Relaxed structures from a DFT study of Zr on Ca's site in CaF2 (Fm-3m)

They can include metastable forms and reference structures, such as a clean host or a free molecule. Learned potentials proposed many of the starting structures, and made any amorphous part.

A periodic cell (Ca19F40Zr, charge -2, net moment 2 μB), relaxed in DD-RSH-CAM:
60
Lattice="-2.7192 5.4383 8.1575 8.1575 5.4383 2.7192 -8.1575 5.4383 -2.7192" pbc="T T T"
F -6.798 6.907 -1.368
Ca -5.506 5.242 -0.07
Ca -2.794 2.684 -0.021
Ca -2.748 8.128 0.016
Zr 0.145 10.708 0.155
F -1.342 4.032 1.318
F 1.286 6.623 1.308
F -1.382 6.755 1.347
F 4.092 4.041 1.391
F -3.98 4.111 1.446
F 1.376 4.061 1.359
F -6.82 6.797 1.365
F -4.083 6.802 1.371
F -4.153 9.509 1.368
F -1.523 9.484 1.36
F 2.601 8.275 2.625
Ca 0.01 2.69 2.693
Ca -2.694 5.455 2.717
Ca 2.702 5.507 2.721
Ca -5.471 8.132 2.701
Ca 0.181 8.219 2.657
Ca -2.694 10.835 2.728
F -9.539 9.497 3.922
F -1.371 4.06 4.013
F -6.791 9.517 4.049
F 1.326 4.049 4.065
F 4.152 6.731 4.129
F 6.831 6.741 4.055
F -4.074 6.78 4.053
F -1.374 6.776 4.112
F -4.083 9.492 4.065
F -1.381 9.512 4.109
F -4.074 12.226 4.065
F -1.377 12.238 4.079
F 1.319 6.698 4.165
F 1.296 9.568 4.281
Ca 2.725 8.151 5.332
Ca -2.712 8.129 5.446
Ca -5.429 10.887 5.398
Ca -2.73 13.587 5.44
Ca -0.019 5.408 5.454
Ca -0.015 10.899 5.479
F -4.141 6.869 6.726
F -6.601 9.541 6.726
F -1.378 6.756 6.832
F 1.367 6.808 6.794
F -4.009 9.541 6.757
F -1.332 9.48 6.807
F 4.083 9.501 6.82
F -6.79 12.216 6.795
F -4.1 12.242 6.776
F -1.389 12.21 6.786
F 1.371 12.22 6.788
F 1.374 9.506 6.868
Ca -2.738 10.843 8.136
Ca 0.019 8.133 8.181
Ca 2.737 10.859 8.162
Ca -0.074 13.649 8.345
F 4.099 9.527 9.549
F 1.4 12.12 9.475

A periodic cell (Ca19F40Zr, charge -1, net moment 1 μB), relaxed in DD-RSH-CAM:
60
Lattice="-2.7192 5.4383 8.1575 8.1575 5.4383 2.7192 -8.1575 5.4383 -2.7192" pbc="T T T"
F -6.83 6.812 -1.407
F -4.096 6.781 -1.355
Ca -2.791 2.701 -0.036
Ca -5.468 5.25 -0.029
Ca -2.751 8.118 0.02
Zr 0.124 10.723 0.138
F -1.344 4.016 1.334
F 1.279 6.623 1.298
F -6.812 6.788 1.34
F -1.422 9.549 1.295
F 1.384 4.027 1.358
F 4.111 4.044 1.385
F -3.994 4.106 1.445
F -4.091 6.78 1.359
F -1.375 6.788 1.376
F -4.108 9.499 1.369
F 2.524 8.347 2.54
Ca 0.016 2.688 2.7
Ca -2.693 5.449 2.729
Ca 2.714 5.491 2.716
Ca -5.467 8.127 2.706
Ca 0.183 8.174 2.7
Ca -2.711 10.837 2.726
F 6.872 6.676 4.001
F -4.07 6.783 4.047
F -9.566 9.534 4.019
F 1.347 4.048 4.061
F -1.354 4.056 4.053
F -1.348 6.784 4.132
F 4.153 6.751 4.112
F -6.819 9.504 4.057
F -4.091 9.5 4.067
F -1.38 9.498 4.062
F -4.083 12.235 4.062
F -1.381 12.235 4.057
F 1.337 6.705 4.153
F 1.281 9.573 4.257
Ca -2.728 8.134 5.436
Ca 2.72 8.162 5.351
Ca -5.438 10.892 5.395
Ca -2.724 13.588 5.438
Ca -0.003 5.401 5.45
Ca -0.02 10.897 5.472
F -4.146 6.877 6.726
F -6.621 9.56 6.722
F 1.344 6.81 6.79
F -1.339 9.461 6.791
F 4.086 9.501 6.846
F -4.023 9.55 6.763
F -1.387 12.227 6.784
F 1.353 12.231 6.798
F -4.106 12.266 6.779
F -1.427 6.672 6.907
F 1.374 9.509 6.859
Ca -2.745 10.839 8.138
Ca 0.024 8.14 8.178
Ca 2.734 10.874 8.157
Ca -0.04 13.615 8.339
F 1.388 12.136 9.477
F 4.144 9.586 9.616

A periodic cell (Ca19F40Zr, charge -1, net moment 3 μB), relaxed in DD-RSH-CAM with forces of up to 0.13 eV/Å left:
60
Lattice="-2.7192 5.4383 8.1575 8.1575 5.4383 2.7192 -8.1575 5.4383 -2.7192" pbc="T T T"
F -6.798 6.82 -1.361
F -4.079 6.784 -1.356
Ca -2.756 2.696 -0.024
Ca -5.462 5.304 -0.016
Ca -2.738 8.125 0.014
Zr 0.097 10.749 0.105
F -1.355 4.029 1.339
F 1.279 6.618 1.292
F 1.373 4.025 1.363
F -4.019 4.095 1.412
F 4.094 4.051 1.385
F -6.81 6.797 1.368
F -4.096 6.777 1.362
F -1.383 6.764 1.359
F -4.114 9.502 1.368
F -1.437 9.487 1.358
F 2.391 8.479 2.399
Ca 0.008 2.682 2.708
Ca -2.7 5.437 2.726
Ca 2.711 5.47 2.713
Ca -5.463 8.135 2.714
Ca 0.12 8.169 2.703
Ca -2.707 10.847 2.713
F -9.526 9.5 4.005
F -1.359 4.062 4.053
F 1.343 4.057 4.064
F 1.342 6.731 4.13
F 6.839 6.727 4.051
F -4.071 6.781 4.077
F -1.343 6.787 4.094
F 4.114 6.773 4.09
F -6.801 9.509 4.053
F -4.077 9.496 4.066
F -1.382 9.506 4.088
F -4.07 12.23 4.058
F -1.377 12.233 4.078
F 1.28 9.577 4.264
Ca -2.703 8.125 5.443
Ca 2.715 8.163 5.378
Ca -5.424 10.884 5.397
Ca -2.723 13.587 5.444
Ca 0.001 5.41 5.451
Ca -0.022 10.898 5.48
F -6.62 9.565 6.72
F -1.378 6.731 6.845
F -4.061 6.782 6.805
F 1.365 6.803 6.791
F -4.025 9.497 6.767
F -1.337 9.475 6.804
F 4.083 9.504 6.821
F -4.092 12.227 6.78
F -1.383 12.222 6.792
F 1.355 12.232 6.824
F 1.375 9.51 6.868
Ca -2.743 10.826 8.137
Ca 0.017 8.126 8.178
Ca 2.743 10.856 8.176
Ca -0.026 13.607 8.286
F 1.402 12.165 9.493
F 4.115 9.521 9.565
